Calculated properties

| Compound | Symmetry | System | experiment | Theory | Remark | Result |
|---|---|---|---|---|---|---|
| Ca-Sc-Zn compound CaSc4Zn5 | No. 123 | (110) surface plane, 9.5 Å film | - | WC | - | average DOS within approximately ±0.2 eV of the Fermi level 1.015 states/eV per atom |
| (311) bcc Cr surface | - | 3.8 Å film | Cr (bcc, Im-3m): mean surface energy 2.2 J/m² | DFT-r2SCAN | doubtful | surface formation energy 2.07 J m-2 |
| Sc-Zr-Au compound ScZr2Au6 | No. 12 | (010) surface plane, 23.0 Å film | - | DFT-HSE06 | - | average DOS within approximately ±0.2 eV of the Fermi level 0.352 states/eV per atom |
| Mg4RhNi | I422 | - | - | MACE-MPA-0 (machine-learned potential) | - | mean atomic volume 18.1 Å³/atom |
| RbPtF6 | R-3m | - | - | DFT-PBEsol | - | average DOS within approximately ±0.4 eV of the Fermi level 0.955 states/eV per atom |
| MgY3O | C2/m | C substituting for O, 1 in 7 | - | DFT-PBEsol | - | energy of substitution 4.90 eV |
| Ti2PS2 | R-3m | - | - | r²SCAN+D3(BJ) | - | average DOS within approximately ±0.4 eV of the Fermi level 0.431 states/eV per atom |
| lanthanum tin oxide La2SnO | No. 129 | (001) surface plane, 9.2 Å film | - | SOGGA | doubtful: it includes the strain energy of another functional's geometry | surface formation energy 0.51 J m-2 |
| scandium vanadium oxide ScVO3 | No. 148 | (11-20) surface plane, 5.1 Å film | - | DFT-PBEsol | - | surface formation energy 1.39 J m-2 |
| zirconium titanium selenide ZrTiSe4 | No. 10 | Bi substitutional on Zr (Bi_Zr), 1 in 4 | - | rVV10 | - | energy of substitution 3.61 eV |
| Ti4FeRu3Al8 | P-43m | - | - | vdW-DF2 | - | alloy formation enthalpy from the F-43m parent compounds TiRuAl2 and TiFeAl2 1.771 meV atom⁻¹ |
| Ca2Cu2Sn | C2/c | - | - | DFT-r2SCAN | - | average DOS within approximately ±0.2 eV of the Fermi level 0.304 states/eV per atom |
| Sr8SiGe3O16 | No. 1 | - | - | SevenNet-0+D3(BJ) (machine-learned potential) | - | bulk modulus 83 GPa |
| CaSb2 | Fddd | Bi substituting for Sb (next to 4 Ca and 8 Sb), 1 in 16 | - | OFR2 | doubtful | average DOS within approximately ±0.4 eV of the Fermi level 0.307 states/eV per atom |
| Cd2OsC6N6 | No. 162 | S substitutional on N (S_N), 1 in 18 | - | DFT-HSE06 | - | calculated largest energy gap near the Fermi level 2.020 eV; calculated energy gap between occupied and unoccupied states 1.432 eV; net spin magnetic moment per cell 1 Bohr magnetons; maximum local spin moment 0.357 Bohr magnetons |
| AgSO4 | I-4 | (100) surface, 8.8 Å film | - | DFT-r2SCAN | - | average DOS within approximately ±0.2 eV of the Fermi level 0.614 states/eV per atom |
| Ni-Cu-Al compound Ni2Cu2Al3 | No. 160 | Pd substitutional on Ni (Pd_Ni) (site 2 of 2), 12.5% Pd | - | DFT-r2SCAN | - | average DOS within approximately ±0.4 eV of the Fermi level 0.499 states/eV per atom |
| bismuth telluride Bi2Te3 | - | isolated sheet | - | DFT-PBEsol | - | electron affinity (EA) 4.21 eV |
| Pt2SSe3 | - | isolated sheet | - | HISS+SOC | - | calculated largest energy gap near the Fermi level 2.172 eV; calculated energy gap between occupied and unoccupied states 2.172 eV |
| D019 AlNi3 | - | - | AlNi3 (cubic Cu3Au type (L1_2), Pm-3m): ordered moment 0.075 μB (for Ni, magnetisation) | DFT-HSE06 | - | average DOS within approximately ±0.2 eV of the Fermi level 0.360 states/eV per atom; spin polarization around the Fermi energy -21.02 %; maximum local spin moment 0.547 Bohr magnetons |
| cesium iron iodide CsFeI4 | No. 14 | - | a = 7.281, b = 17.96, c = 8.248 Å (crystal structure determination, on the paper's own axes) | DFT-r2SCAN | not the ground state | a-axis lattice constant 7.401 angstrom; lattice constant b 18.66 angstrom; c-axis length 8.451 angstrom; β angle of the conventional unit cell 107.7 ° |
| Sn2S3Te | - | Bi substitutional on Sn (Bi_Sn) (next to 4 S and 2 Te) in a sheet, 1 in 12 | - | HISS | doubtful | net spin magnetic moment per cell 1 Bohr magnetons |
| V-Pt compound V7Pt | No. 139 | (100) surface plane, 4.2 Å film | - | DFT-r2SCAN | - | surface formation energy 2.78 J m-2 |
| cadmium mercury zinc selenide CdHgZn2Se4 | No. 6 | - | - | Stillinger-Weber (force field) | - | shear modulus (VRH average) 26.11 GPa; Young's modulus (Voigt–Reuss–Hill average) 68.36 GPa; highest Γ-point phonon frequency of the simulation cell 317.4 cm⁻¹; Poisson's ratio (Hill) 0.309; longitudinal sound velocity v_l (polycrystalline) 3.884 km s⁻¹; S-wave velocity of the polycrystalline material 2.042 km s⁻¹ |